Calculated properties

Formula & Space group & Functional & Volume per atom [Å³ per atom] & observed \\
\hline
GaCs2P & No. 189 & r²SCAN & 42.5 & - \\
lithium metagallate (LiGaO2) & No. 8 & r²SCAN & 10.6 & LiGaO2 (Pna21): volume 10.75 Å³/atom (diffraction) \\
Mn3CaO4 & No. 221 & r²SCAN+U & 11.6 & - \\
ThRb4Se8 & No. 82 & r²SCAN+rVV10 & 38.8 & - \\
bismuth arsenide (BiAs) & No. 62 & r²SCAN & 29.1 & - \\
Pb2Ta2CS2 & No. 166 & vdW-DF3-opt2 & 19.8 & - \\
PtNiO3 & No. 148 & r²SCAN & 10.5 & - \\
CrNa4SbO6 & No. 5 & r²SCAN+U & 11.2 & - \\
Sc6SeS4 & C2/m & PBEsol & 18.5 & - \\
TiMgAs2O6 & No. 156 & r²SCAN & 13.6 & - \\
Ge3As2Te6 & C2/m & rev-vdW-DF2 & 27.6 & - \\
GaSr7Ba4Sb9 & No. 45 & r²SCAN+rVV10 & 36.3 & - \\
MoLiOBr2F3 & No. 2 & rev-vdW-DF2 & 19.0 & - \\
MgCu5Ge2O8 & No. 12 & r²SCAN & 11.0 & - \\
Ru2Si & Fm-3m & r²SCAN & 14.5 & - \\
Pd3ZnAl2 & Pmma & r²SCAN & 14.1 & - \\